[r²SCAN] Sr2MnO3 (C2/m): calculated energy gap = 0.00 eV
[MS-B86bl] MgSrCu2 (P63/mmc): V/N = 23.5 A^3/atom
[r²SCAN] α-Ga2O3 (R-3c), biaxially strained by -1.2% in the (10-10) plane: ε_s = 13.7; vs observed: Ga2O3 (alpha, corundum, R-3c): static permittivity 18.01 (film, along c, 300 K, infrared ellipsometry with LST relation)
[r²SCAN] TiTaAl2 (P2/m) (remark: doubtful: it includes the strain energy of another functional's geometry): E_f = -0.15 eV per atom
[r²SCAN] B2AsSb (R3m), uniaxially strained by -3% along [1-100] (remark: without LO-TO splitting): highest optical phonon frequency at Γ = 688 cm-1
[PBEsol] KCuSe (P63/mmc): minimum optical phonon frequency ω_min at the Γ point (imaginary modes negative) = 46.33 cm-1, isotropic average of the lattice thermal conductivity tensor at 300 K = 3.290 W/m-K, 300 K lattice thermal conductivity (LTC) transverse to the c axis = 4.241 W/m-K, κ_L along the c axis at 300 K = 1.387 W/m-K, κ_l,avg (300 K, no isotope scattering) = 3.349 W/m-K
[optB86b-vdW] K2AuBr2Cl2 (Cmmm), biaxially strained by -1% in the (001) plane: N(E) within ~0.2 eV of E_F = 0.418 states/eV per atom, energy difference ΔE with respect to the unstrained lattice = 0.896 meV atom⁻¹, mean in-plane stress (negative in compression) = -0.406 GPa
[MACE-MPA-0 (machine-learned potential)] Sc2ZrCu3 (P4/mmm): V/N = 17.4 A^3/atom
[r²SCAN] GeSn2Se6 (C2/m) (remark: doubtful: it includes the strain energy of another functional's geometry): E_f = -0.32 eV per atom
[HSE06] HfCu (Cmme): calculated energy gap = 0.00 eV
[LDA] Zr8AgAuIn2 (C2/m): N(E) within ~0.4 eV of E_F = 0.958 states/eV per atom
[r²SCAN] BaSr4N2S2 (C2/m): minimum optical phonon frequency ω_min at the Γ point (imaginary modes negative) = 39.28 cm-1